Computed values

Within r2SCAN, La2O6ScTi in No. 123 (remark: doubtful: it includes the strain energy of another functional's geometry) is found to have a formation energy per atom of -3.58 eV/atom.
Within AM05, AlAsGaN in No. 8 (Cm-type order, 56% pairs of dissimilar atoms) (remark: doubtful: it includes the strain energy of another functional's geometry) is found to have a formation energy per atom of -0.28 eV/atom.
CsPt2Se3 in R-3m (at 6 GPa) was studied in PBE, where its mean atomic volume equals 25.2 Å³ per atom.
ordered In0.5Al1.5O3 in No. 146 was studied in SevenNet-l3i5+D3(BJ) (machine-learned potential), where its formation energy per atom equals -2.69 eV/atom.
ordered Hg0.5Zn0.5S in No. 8 (uniaxial strain ε = -3% along [010]) was studied in MACE-MPA-0+D3(BJ) (machine-learned potential), where its ΔE vs. the undeformed cell equals 3.655 meV atom⁻¹ and its tension-positive uniaxial stress equals -1.755 GPa.
Within GW (G0W0 from PBE), ordered SnS0.5Se1.5 in No. 156 is found to have a calculated bandgap of 0.98 eV.
white tin (elemental tin) was studied in RPBE, where its density of states within about 0.2 eV of the Fermi energy equals 0.490 states/eV per atom and its mean Fermi velocity ⟨vF⟩ equals 12.60 10⁵ m/s.
Within PBE, potassium tantalum oxide (KTaO3) in No. 38 (remark: doubtful) is found to have a ⟨dNN⟩ of 2.148 Å.
Within PBEsol, H3KMn in No. 221 (moments aligned ferromagnetically) is found to have a formation energy per atom of 0.01 eV/atom.
24R-carborundum in No. 160 (+1.2% shear, axes [0001] and [1-100]) was studied in LDA, where its average electron effective mass equals 0.45 m0. In the lab, unstrained SiC (alpha, wurtzite, P63mc) shows an electron mass of 0.6 m_e (300 K).
Within r2SCAN0, Ge2Hf2NiPt in No. 115 is found to have a calculated minimum direct band gap of 1.731 eV.
MoGe2 in Pnma (-3% biaxial strain in the (001) plane) was studied in PBEsol, where its longest Mo bond length in the first coordination shell equals 2.907 Å and its (001) out-of-plane strain equals 1.760 %.
Ba2Ti2N3F3 in Cm (+2.4% biaxial strain in the (010) plane, other dimensions held) was studied in PBE, where its density of states within about 0.2 eV of the Fermi energy equals 0.247 states/eV per atom, its ΔE vs. the undeformed cell equals 7.163 meV atom⁻¹ and its average in-plane stress (σxx + σyy)/2 (tensile > 0) equals 3.065 GPa.
Within PBEsol, As2Mn2Sr in No. 164 (moments aligned ferromagnetically) is found to have a density of states within about 0.4 eV of the Fermi energy of 0.814 states/eV per atom, a spin polarisation of the electronic states near the Fermi level of -8.44 % and a largest local magnetic moment (spin contribution) of 2.372 Bohr magnetons. Measurements on As2Mn2Sr (trigonal CaAl2Si2-type, P-3m1) find an ordered moment of 3.6 μB (for Mn, neutron diffraction).
Within GFN1-xTB (tight binding), zinc-blende BP in F-43m is found to have a mean atomic volume of 12.0 Å³ per atom. In experiments on BP (F-43m), the volume is 11.68 Å³/atom (diffraction).
Within PBEsol, ordered LiTa0.5Nb0.5O3 in No. 148 (uniaxial strain ε = +1% along [11-20]) is found to have a lattice constant a of 5.175 Å, a lattice parameter c of 13.68 Å, a calculated density of 5.991 g/cm^3, a ⟨dNN⟩ of 1.984 Å, a shortest Ta–neighbor distance in the first coordination shell of 1.983 Å and a longest Ta bond length in the first coordination shell of 1.987 Å.
Within PET-OMat-S (machine-learned potential), NaCl-type holmium monoarsenide (remark: not the ground state) is found to have a mean atomic volume of 24.3 Å³ per atom. When it is measured, the volume is 24.02 Å³/atom (diffraction).
Within r2SCAN, La2Ni8InGa in P-6m2 is found to have a formation energy per atom of -0.29 eV/atom.
Within revPBE, ZnSiP2 in Pmn21 is found to have a mean atomic volume of 20.2 Å³ per atom.
CuCo5O8 in F-43m was studied in PBEsol (remark: doubtful), where its density of states within about 0.4 eV of the Fermi energy equals 0.472 states/eV per atom and its spin polarisation of the electronic states near the Fermi level equals -36.11 %.
Within PET-MAD-S 1.6 (machine-learned potential), AlGa2N2P in No. 156 is found to have a C44 of 69.53 GPa.
Within PBEsol, Ta2NbPO10 in Pmm2 is found to have a formation energy per atom of -2.40 eV/atom.
NbWS4 in P-6m2 (on the lattice of NbWSe4) was studied in r2SCAN+rVV10, where its density of states within about 0.2 eV of the Fermi energy equals 0.502 states/eV per atom.
Within mBJ, zirconium orthosilicate (ZrSiO4) in No. 113 is found to have a calculated minimum direct band gap of 4.102 eV.